monoclinic Co₃NiSi₄ in P2₁, (001) surface, 8.9 Å thick film
functional: PBE
workfunction: 4.7 eV

cotunnite (lead(II) chloride), (010) surface, 6.7 Å thick film
functional: GLLB-SC
theoretical electronic band gap: 4.9 eV
experiment: PbCl2 (Pnma): band gap = 4.86 eV (probably a direct gap, at an unstated temperature, from optical spectra, on microcrystals embedded in NaCl)

hexagonal CrNbC₂ in P-6m2, (11-20) surface, 8.7 Å thick film
functional: PBEsol
remark: doubtful
theoretical electronic band gap: 0.0 eV

monoclinic OsRuP₄ in P2₁/c
functional: GLLB-SC
effective mass of electrons: 0.65 m₀

MoTaS2Se2 in P-6m2, neutral Mo-on-Ta antisite, 24-atom cell
functional: PBE+D3(BJ)
mean radial displacement of the defect's first coordination shell (positive outward): -0.030 Å
maximum host-atom displacement: 0.032 Å

ScIn2GaN4 in P3m1, neutral Sc vacancy, 32-atom cell
functional: PBEsol
mean radial displacement of the defect's first coordination shell (positive outward): 0.209 Å
maximum host-atom displacement: 0.220 Å

trigonal SiGe in P-3m1
functional: AM05
theoretical maximum gap around the Fermi energy: 0.251 eV
theoretical E_LUMO − E_HOMO: 0.251 eV
experiment: Si0.5Ge0.5 (alloy, amorphous): optical gap = 1.43 eV (film, hydrogenated a-Si,Ge:H, about 50 at.% Ge, magnetron sputtered, Tauc plot)

Ge2Si3 in C2/m, (100) surface, 9.8 Å film, hydrogen-capped
functional: PBEsol
distance between the slab's top and bottom atomic planes, not counting H: 7.756 Å
shortest distance between non-H atoms: 2.346 Å

AlB2-type magnesium diboride in P6/mmm, (11-20) surface, 7.7 Å thick film
functional: PBE+D3(BJ)
D(E) averaged from about 0.2 eV below to about 0.2 eV above EF: 0.332 states/eV per atom

rhombohedral CdZnSe₂ in R3m, (11-20) surface, 8.3 Å thick film
functional: HSE06@PBE
VBM depth below vacuum: 6.3 eV

MoS2, Sb substituting for S in a sheet, 4.17% Sb
functional: HSE03
net spin magnetisation per cell: 1 Bohr magnetons
largest atomic spin magnetic moment: 0.163 Bohr magnetons

trigonal HfZrS₃Se in P3m1, P at the S position (site 1 of 3), 1 out of 12
functional: PBE+D3(BJ)
lattice parameter a: 3.638 Å
unit cell dimension c: 11.45 Å
average nearest-neighbor distance at the 3-coordinate dopant site: 2.572 Å
volume change per atom: -1.924 %